Computed values

According to PBE, an ultrathin sheet of Bi$_{2}$Te$_{3}$ (-1% biaxial strain in its plane) has an energy relative to the unstrained cell of 1.504 meV/atom and a mean in-plane stress, positive in tension of -0.697 N/m.

According to PBE0@PBE, fluorite-type SiO$_{2}$ (space group Fm$\bar{3}$m, cubic) has a calculated smallest direct gap of 4.349 eV. Experiment gives SiO2 (P42/mnm) an optical gap of 8.75 eV (single crystal, 290 K, optical absorption threshold).

According to PET-OMat-S (machine-learned potential), SnSi$_{3}$CGe$_{3}$ (space group Amm2, orthorhombic) has a bulk modulus of 68 GPa.

According to PBE0, zincblende GaSb (space group F$\bar{4}$3m, cubic) has a calculated band gap of 1.35 eV. Experiment gives GaSb (F-43m) a band gap of 0.81 eV (zinc blende, 0 K, temperature-dependent photoluminescence).

At the LDA level, Mo$_{3}$Sb$_{7}$ (space group Im$\bar{3}$m, cubic) shows a calculated band gap of 0.00 eV.

According to PBEsol, Sr2AlBiO6 (space group P4/mmm) (remark: without LO-TO splitting) has a highest zone-center phonon frequency of 785 cm⁻¹.

At the PET-OMAD-S (machine-learned potential) level, ordered In$_{0.5}$Ga$_{0.5}$P$_{0.5}$Sb$_{0.5}$ (space group R3m, rhombohedral) (remark: without LO-TO splitting) shows a highest zone-center phonon frequency of 330 cm⁻¹.

At the PBEsol level, Ag$_{3}$Cu$_{3}$Al$_{2}$ (space group Pm, monoclinic) shows a calculated band gap of 0.00 eV.

At the WC level, 4H-SiC (started as P63mc) shows a volume of 10.4 Å³ per atom. When SiC (R3m) is measured, the volume is 10.33 Å³/atom (diffraction).

At the RPBE level, B$_{2}$NP (space group P$\bar{4}$m2, tetragonal) shows a volume of 8.9 Å³ per atom.

At the PBEsol level, ordered Ga$_{0.625}$Al$_{0.375}$As$_{0.25}$Sb$_{0.75}$ (space group Pm, monoclinic) shows a formation energy of -0.14 eV per atom.

According to r2SCAN, Sn$_{2}$CGe (space group P3m1, trigonal) (remark: doubtful: it includes the strain energy of another functional's geometry) has a formation energy of 0.63 eV per atom.

At the MACE-MPA-0 (machine-learned potential) level, ScGaN2O8 (space group P-4) shows a volume of 12.6 Å³ per atom.

According to r2SCAN, ordered PbS$_{0.5}$Te$_{0.5}$ (space group C2/m, monoclinic) (R-3m order) (remark: doubtful: it includes the strain energy of another functional's geometry) has an energy relative to the C2/m order of -18.64 meV/atom.

According to LDA, 3R-MoTe2 (space group R3m) has a volume of 23.9 Å³ per atom. Measurements on MoTe2 (P63/mmc) find a volume of 24.96 Å³/atom (diffraction).

At the PBE0@PBE level, PbGe3SSe3 (space group Pm) shows a calculated smallest direct gap of 1.823 eV.

At the PBEsol level, ordered Ge$_{0.2}$Si$_{0.8}$C (space group Cm, monoclinic) shows a volume of 10.8 Å³ per atom.

At the optB88-vdW level, TiZr$_{2}$N$_{3}$ (space group P$\bar{3}$m1, trigonal) shows a density of states within about 0.2 eV of the Fermi level of 0.361 states/eV per atom.

At the PET-OMat-S (machine-learned potential) level, Pb$_{3}$WO$_{5}$BrCl (space group Cmcm, orthorhombic) (-1% biaxial strain in the (010) plane) shows a volume of 19.8 Å³ per atom.

At the PBE level, MnFeGa$_{2}$F$_{10}$ (space group C2/m, monoclinic) (-1.5% biaxial strain in the (001) plane) (remark: doubtful) shows an energy relative to the unstrained cell of 2.209 meV/atom.

According to PBE, NaTaS$_{3}$ (space group R3c, rhombohedral) (remark: doubtful: the cell is unstable against strain in DFT) has an elastic constant C11 of 91.44 GPa, an elastic constant C12 of 49.95 GPa, an elastic constant C13 of 33.52 GPa, an elastic constant C33 of 66.64 GPa and an elastic constant C44 of -0.76 GPa.

According to PBEsol, Ba$_{4}$Ti$_{2}$PtO$_{10}$ (space group Cmce, orthorhombic) (+1% uniaxial strain along [010]) has a calculated band gap of 2.05 eV.

According to PET-OMat-S (machine-learned potential), NiAs-type VP has a volume of 13.3 Å³ per atom. Experimentally, VP (P63/mmc) has a volume of 13.62 Å³/atom (diffraction).

At the PBEsol level, ZnO (space group F$\bar{4}$3m, cubic) (remark: without LO-TO splitting) shows a highest zone-center phonon frequency of 384 cm⁻¹. Measurements on ZnO (P63mc) find a highest zone-centre phonon of 552 cm⁻¹ (the silent B1 mode, at 10 K, by inelastic neutron scattering, on a single crystal).

At the PW91 level, BaPbZr2O6 (space group Pmm2) (+3% biaxial strain in the (001) plane) shows a volume of 15.7 Å³ per atom.

At the PET-OMat-S (machine-learned potential) level, Ga$_{2}$AlP$_{3}$ (space group Cm, monoclinic) shows a formation energy of -0.49 eV per atom.

At the SCAN level, MgAl$_{2}$ZrO$_{6}$ (space group R32, rhombohedral) shows a hole mass (harmonic mean over directions) of 0.889 m_e.

According to mBJ, Ga$_{2}$Al$_{4}$As$_{3}$Sb$_{3}$ (space group Cm, monoclinic) has a mean electron effective mass of 0.15 electron masses.

At the PET-OMat-S (machine-learned potential) level, TiSi (space group Cmmm, orthorhombic) (+0.5% uniaxial strain along [001]) (remark: without LO-TO splitting) shows a highest zone-center phonon frequency of 365 cm⁻¹.

At the LDA level, 3R graphite (C) (started as C2/m) shows a shear modulus (Hill average) of 123.8 GPa, a Young's modulus (Hill average) of 300.1 GPa, an elastic constant C11 of 1138 GPa, an elastic constant C12 of 224.7 GPa, an elastic constant C13 of -3.28 GPa and an elastic constant C33 of 43.74 GPa. Measurements on C (diamond, Fd-3m) find a shear modulus of 540 GPa and a Young's modulus of 1200 GPa (natural diamond).

According to r²SCAN+rVV10, HCrO2 (space group Pnma) (remark: doubtful: it includes the strain energy of another functional's geometry) has a formation energy of -1.98 eV per atom. In the lab, Cr2O3(H2O) (phase not stated) shows a formation enthalpy of -358 kcal/mol, or -1.94 eV/atom (298 K).

According to MACE-MPA-0 (machine-learned potential), K$_{3}$Cd$_{2}$Cl$_{7}$ (space group I4/mmm, tetragonal) has a volume of 30.5 Å³ per atom.